According to PBE+U, perovskite DyCrO3 has a lattice parameter a of 5.601 angstrom, a b of 7.648 angstrom and a c of 5.302 angstrom. Experiment gives DyCrO3 (Pnma) a = 5.28, b = 5.532, c = 7.573 Å (orthorhombic perovskite, ceramic, 300 K, Pbnm setting, synchrotron powder XRD, on the paper's own axes). According to GGA-PBEsol, B1 ZrN has a DOS within ~0.2 eV of EF of 0.322 states/eV per atom and an average Fermi velocity of 10.47 10⁵ m/s. At the EAM (force field) level, MoFePt2 (Pmmm) shows an atomic volume of 14.3 Å3/atom. According to rev-vdW-DF2, the strontium titanium ruthenium oxide Sr2TiRuO6 (#87) ((001) plane strained biaxially by +1.2%) has a DOS within ~0.2 eV of EF of 0.280 states/eV per atom, an electron spin polarization in an energy window around EF of -64.36 % and a largest local spin magnetic moment μ_spin of 1.372 μ_B. At the GGA-PBEsol level, rhombohedral BiFeO3 (#161) (+3% strain along [0001], no Poisson relaxation) (remark: not the ground state) shows a DOS within ~0.2 eV of EF of 0.631 states/eV per atom, an electron spin polarization in an energy window around EF of -58.42 % and a largest local spin magnetic moment μ_spin of 2.923 μ_B. Experimentally, BiFeO3 (R3c) has an ordered moment of 3.9 μB (for Fe, give or take 0.2, including the spin that spreads onto neighbouring oxygen, at 5 K, by inelastic neutron scattering, on a single crystal). At the r²SCAN level, rock-salt AgCl (Fm-3m) shows an atomic volume of 21.3 Å3/atom. In experiments on AgCl (Fm-3m), the volume is 21.33 Å³/atom (diffraction). At the r²SCAN level, the tin oxide SnO2 (#194) shows an atomic volume of 28.8 Å3/atom. When SnO2 (P42/mnm) is measured, the volume is 11.92 Å³/atom (diffraction). According to r²SCAN, the niobium zirconium oxide NbZr2O6 (#164) ((0001) plane strained biaxially by +2.4%) has an atomic volume of 10.9 Å3/atom. According to MACE-MPA-0 (machine-learned potential), ordered Hf0.5Zr0.5O2 (#115) (+1.6% uniaxial deformation along [110]) has an energy relative to the unstrained structure of 3.783 meV per atom and a stress along the uniaxial loading direction (positive for tension) of 6.544 GPa. At the SCAN level, Al3InN4 (P-43m) (P-42m order) shows a total-energy difference E − E(ordered P-43m) of 0.000 meV per atom. According to PET-OMat-S+D3(BJ) (machine-learned potential), BiSeBr (#62) has an atomic volume of 29.3 Å3/atom. According to PET-OMAD-S (machine-learned potential), rutile RuO2 ((001) plane strained biaxially by -1.2%) has an energy relative to the unstrained structure of 3.853 meV per atom and a mean biaxial stress (tension positive) of -5.142 GPa. At the PBE+D3(BJ) level, the niobium tungsten molybdenum sulfide NbW2MoS8 (#156) (P = 4 GPa) shows an atomic volume of 16.6 Å3/atom. According to PW91, pyrargyrite (Ag3SbS3) (P = 1.5 GPa) has a harmonic average of the effective mass of holes over crystal directions of 0.478 m0. At the PET-MAD-S 1.6+D3(BJ) (machine-learned potential) level, ordered HgSe0.75S0.25 (#215) ((001) plane strained biaxially by -2.4%) shows an atomic volume of 28.1 Å3/atom. According to GGA-PBE, Bi-II has a DOS within ~0.4 eV of EF of 0.539 states/eV per atom. At the LDA level, SnMgO2 (P21/m) shows a harmonic average of the effective mass of holes over crystal directions of 1.101 m0. According to GW (G0W0@PBE), ordered Mg0.5Zn0.5O (#115) ((001) plane strained biaxially by +2.4%) has a calculated band gap of 3.51 eV. Experimentally, Mg0.5Zn0.5O (alloy, P63mc) has a band gap of 4.5 eV (film). According to GFN1-xTB (tight binding), GeSi2 (#164) has an isotropic shear modulus μ (Hill approximation) of 41.56 GPa, a Hill Young's modulus EH of 106.4 GPa, an elastic tensor component C11 of 142.6 GPa, an elastic tensor component C12 of 53.04 GPa, an elastic tensor component C13 of 46.50 GPa and an elastic tensor component C33 of 148.6 GPa. According to PBE+U, the rubidium potassium manganese oxide RbK2MnO3 (#12) has an atomic volume of 19.6 Å3/atom. According to PET-OMAD-S (machine-learned potential), Al3AsSb2 (P3m1) (remark: without LO-TO splitting) has an ω_max(Γ) of 345 cm⁻¹. At the r²SCAN level, cubic AlF3 (geometry optimized from trigonal R32) shows a ΔE relative to Pm-3m of 0.02 meV per atom. According to GGA-PBEsol, intermetallic Mn6GaSn (#187) (-1.6% uniaxial deformation along [0001]) has a net magnetic moment μ of 0.98 μB per atom. According to GGA-PBEsol, the scandium yttrium aluminum nitride Sc2YAlN4 (#123) (remark: doubtful: the gap is so narrow that the bands may be crossed or inverted) has a calculated band gap of 0.07 eV. At the r²SCAN+rVV10 level, intermetallic MnAg2Sn (#225) shows a net magnetic moment μ of 1.08 μB per atom. According to r²SCAN+rVV10, Pb2Sb2O5 (#164) (remark: doubtful: so small a gap may close between the k-points) has a calculated band gap of 0.08 eV. According to GGA-PBE, HgZnSeTe (R3m) (remark: doubtful) has an elastic tensor component C44 of 14.51 GPa, a ν_VRH of 0.348, a longitudinal wave speed cL in a polycrystal of 3.011 km/s, a vt (polycrystal) of 1.455 km/s and a θD from elastic constants of 156.7 K. At the SevenNet-0 (machine-learned potential) level, the strontium rhodium tantalum oxide Sr4RhTaO8 (#12) (under +4.5% shear between [100] and [010]) shows an energy relative to the unstrained structure of 4.359 meV per atom and a shear stress σs of 2.127 GPa. According to SevenNet-l3i5 (machine-learned potential), the hafnium sulfide HfS2 (#225) has an atomic volume of 20.2 Å3/atom. According to GGA-PBE, half-Heusler HfPtGe has an incompressibility of 151 GPa. At the PET-MAD-S 1.6 (machine-learned potential) level, intermetallic LaOs4Bi12 (#204) (remark: without LO-TO splitting) shows an ω_max(Γ) of 171 cm⁻¹. According to rSCAN, ordered Ge0.3125Si0.6875 (#6) ((010) plane strained biaxially by +2%) has a calculated Eg (direct) of 0.602 eV.